Simulation summary

HSE06 gives NdHO (space group P-62m, no. 189) (remark: 4f levels left out) a calculated direct band gap of 4.77 eV.
PBE gives SmRbTe<sub>2</sub> (space group R-3m, no. 166) (remark: 4f levels left out) a calculated direct band gap of 2.06 eV.
HSEsol predicts that HfCdCu<sub>2</sub>Te<sub>4</sub> (space group Pma2, no. 28) has a calculated direct band gap of 2.29 eV and a mass density of 6.59 g/cm3.
HSE06 gives 1T-ZrSe2 (space group P-3m1) a calculated direct band gap of 1.86 eV. Experiment gives it a smallest direct gap of 1.61 eV.
r2SCAN predicts that Be<sub>6</sub>Li<sub>2</sub>K<sub>3</sub>F<sub>17</sub> (space group R3, no. 146) has a calculated direct band gap of 8.09 eV.
HSE06 gives Ag2La2MgTe5 (space group R3m) a calculated direct band gap of 2.17 eV.
HSE06 predicts that HgF<sub>2</sub> (space group I4<sub>1</sub>/amd, no. 141) has a calculated direct band gap of 3.22 eV.
HSE06 predicts that HfAsO<sub>4</sub>Cl (space group P-1, no. 2) has a calculated direct band gap of 6.06 eV.
HSE06 gives AuRbTe (space group Cmcm, no. 63) a calculated direct band gap of 2.85 eV.
HSE06 gives TiTeI (space group C2/m, no. 12) a calculated direct band gap of 1.29 eV and a mass density of 4.92 g/cm3.
HSE06 gives tetragonal GaAgS<sub>2</sub> a calculated direct band gap of 2.25 eV. Measurements on it find a band gap of 2.75 eV (298 K).
HSE06 predicts that La<sub>2</sub>Na<sub>2</sub>O<sub>2</sub>I<sub>5</sub> (space group C2/m, no. 12) has a calculated direct band gap of 2.78 eV.
HSE06 gives Ta<sub>2</sub>LuTlO<sub>8</sub> (space group C2, no. 5) a calculated direct band gap of 3.41 eV.
HSE06 predicts that KSbS<sub>2</sub> (space group C2/c, no. 15) has a calculated direct band gap of 2.25 eV. In experiments on it, the band gap is 1.67 eV (polycrystal, 300 K, database entry flagged as not calculated).
HSE06 predicts that AgLuTe2 (space group R-3m) has a calculated direct band gap of 2.53 eV.
PBE gives PrCuOSe (space group P4/nmm) (remark: 4f levels left out) a calculated direct band gap of 1.32 eV.
HSE06 gives Zr<sub>2</sub>HfSe<sub>4</sub>S<sub>2</sub> (space group P-3m1, no. 164) a calculated direct band gap of 1.72 eV.
PBE predicts that HfK<sub>2</sub>Se<sub>3</sub> (space group Cmc2<sub>1</sub>, no. 36) has a calculated direct band gap of 1.75 eV.
HSE06 predicts that Tl3Al2F9 (space group P-3m1) has a calculated direct band gap of 4.89 eV.
HSE06 gives CsPS<sub>3</sub> (space group Immm, no. 71) a calculated direct band gap of 2.99 eV.
HSE06 gives ThIF3 (space group P-6m2) a calculated direct band gap of 3.42 eV.
HSE06 gives Cs2K4BiP (space group P4/mmm) a calculated direct band gap of 1.43 eV.
r2SCAN gives Zn<sub>2</sub>SiS<sub>4</sub> (space group I-42m, no. 121) a calculated direct band gap of 3.71 eV.
HSE06 predicts that ordered LaI<sub>2.5</sub>Br<sub>0.5</sub> (space group Pm, no. 6) has a calculated direct band gap of 3.33 eV.